First-principles data

Formula, Symmetry, Case, Functional, Remark, Result, expt.
K2PbSnGeS4, Cm, -, PET-MAD-S 1.6 (machine-learned potential), -, bulk modulus B 26 GPa, -
Sr2CaB2Se6, C2/m, -, PET-OMat-S (machine-learned potential), -, formation enthalpy -1.07 eV/atom, -
silver manganese iodide (AgMnI4), C2, -, DFT-PBEsol, not the ground state, density of electronic states g(E) within roughly 0.4 eV on either side of the Fermi level 0.627 states/eV per atom; largest local magnetic moment (spin contribution) 3.769 μB, -
cadmium tin zinc telluride (CdSnZn2Te4), C2/m, -, MACE-MPA-0 (machine-learned potential), -, shear modulus (VRH average) 15.89 GPa; VRH-averaged elastic modulus E 42.70 GPa; VRH Poisson's ratio 0.343; v_L (polycrystal) 3.159 km s⁻¹; polycrystalline shear wave velocity 1.543 km s⁻¹; Debye temperature Θ_D from the average sound velocity 171.8 K, -
Sc3AsOS2, C2/m, -, DFT-PBEsol, -, formation enthalpy -2.05 eV/atom, -
intermetallic YCo3, R-3m, "+2.4% [0001] uniaxial strain, lateral dimensions fixed", vdW-DF-cx, -, magnetic moment 0.83 μ_B/atom, "unstrained YCo3 (R-3m): saturation moment per atom = 0.38 μB (crystalline, average Co moment)"
MoGe2 (molybdenum digermanide), P6_222, (0001) plane strained biaxially by -1.5%, r2SCAN+D3(BJ)-ATM, -, atomic volume 14.6 Å^3/atom, unstrained MoGe2 (Pnma): volume = 15.65 Å³/atom (diffraction)
strontium lead tin telluride (SrPb2SnTe4), P4/mmm, -, PET-OMat-S (machine-learned potential), -, shear modulus (VRH average) 19.04 GPa; VRH-averaged elastic modulus E 48.69 GPa; single-crystal elastic constant C11 61.70 GPa; single-crystal elastic constant C12 38.16 GPa; single-crystal elastic constant C13 9.99 GPa; single-crystal elastic constant C33 90.04 GPa, -
intermetallic KAl6, Pm-3m, -, DFT-r2SCAN, -, bulk modulus B 32 GPa, -
intermetallic Ni3AuSn2, P6/mmm, "P6/mmm ordered phase, 33% dissimilar pairs", DFT-HSE06, -, calculated electronic band gap 0.00 eV, -
scandium zirconium tantalum nitride (Sc2ZrTaN4), P2/m, -, SCAN, -, calculated electronic band gap 0.00 eV, -
scandium sodium tin sulfide (ScNaSnS4), Imma, -, DFT-HSE06, -, calculated electronic band gap 1.47 eV, -